[PBE+U] Ba2La2Cr4O11 in Cmmm: formation energy = -2.91 eV per atom
[PBE] NiCo2Ge2 in P3m1: formation energy = -0.09 eV per atom
[PBE] Nb6CP5 in P2/m (remark: doubtful: it includes the strain energy of another functional's geometry): formation energy = -0.64 eV per atom
[MACE-MPA-0 (machine-learned potential)] Fe2Ni in I4/mmm: formation energy = 0.00 eV per atom
[PBEsol] HfNb5C5 in Cm: formation energy = -0.78 eV per atom
[SevenNet-l3i5 (machine-learned potential)] In3Ag5O4 in Pm: formation energy = -0.33 eV per atom
[PBE] CsHf2P2 in I4/mmm: formation energy = -0.74 eV per atom
[PBEsol] Cu4Cd4AsP3 in P-43m (remark: doubtful: it includes the strain energy of another functional's geometry): formation energy = 0.11 eV per atom
[PBE+U] Cs2Ni2Si2O7 in P-31m: formation energy = -2.12 eV per atom
[revPBE] Hf6AlSiC4 in P-6m2: formation energy = -0.85 eV per atom
[PBEsol] TaRu6N7 in R-3: formation energy = 0.30 eV per atom
[PBE] CrNbSe2O10 in P4 (remark: doubtful: it includes the strain energy of another functional's geometry): formation energy = -1.20 eV per atom
[PBEsol] InScO3 in C2/m: formation energy = -2.54 eV per atom
[MACE-MPA-0 (machine-learned potential)] In3Ni2 in P-3m1: formation energy = -0.17 eV per atom; vs measured: formation enthalpy -104 kJ/mol (at 298 K)
[r2SCAN+rVV10] PtPdSe3S in P21 (remark: doubtful: it includes the strain energy of another functional's geometry): formation energy = -0.33 eV per atom
[RPBE] Ba3LaBi2 in Immm (remark: doubtful: it includes the strain energy of another functional's geometry): formation energy = -0.67 eV per atom
[SevenNet-0 (machine-learned potential)] Ce4AuCdCu2 in Pmmm: formation energy = -0.22 eV per atom
[PBE+D3] ZnIn2Se4 in Aem2 (remark: doubtful: it includes the strain energy of another functional's geometry): formation energy = -0.61 eV per atom
[PET-OMat-S+D3(BJ) (machine-learned potential)] SiSSe in P3m1: formation energy = -0.51 eV per atom
[LAK] W2NbCN2 in Pm (remark: doubtful: it includes the strain energy of another functional's geometry): formation energy = -0.38 eV per atom
[PBEsol] hexagonal NiSb, initial space group P63/mmc: formation energy = -0.32 eV per atom; vs measured: formation enthalpy -68 kJ/mol
[AM05] HfZrN2 in P4/mmm (remark: doubtful: it includes the strain energy of another functional's geometry): formation energy = -1.81 eV per atom
[PBEsol] Mg5S4Te in R3m: formation energy = -1.26 eV per atom
[MACE-MPA-0 (machine-learned potential)] Mn6Zn2BN in P4/mmm: formation energy = -0.15 eV per atom
[LDA] SnZnO2 in P4mm (remark: doubtful: it includes the strain energy of another functional's geometry): formation energy = -1.38 eV per atom
[PBE] MoRu2Al in Fm-3m: formation energy = -0.30 eV per atom
[PBE+D3(BJ)] TiMoSe4 in P-6m2: formation energy = -0.82 eV per atom
[PET-MAD-S 1.6 (machine-learned potential)] LiAg5Sn2 in Pm: formation energy = -0.07 eV per atom
[PET-OMat-S (machine-learned potential)] Be2Cd3S4Te in I-4m2: formation energy = -0.62 eV per atom
[PET-OMat-S (machine-learned potential)] Mg8SSe4Te3 in P3m1: formation energy = -1.11 eV per atom
[MACE-MPA-0 (machine-learned potential)] HfZr2GeO8 in Amm2: formation energy = -3.01 eV per atom
[PBE+U] MnGa2O4 in Fd-3m: formation energy = -2.22 eV per atom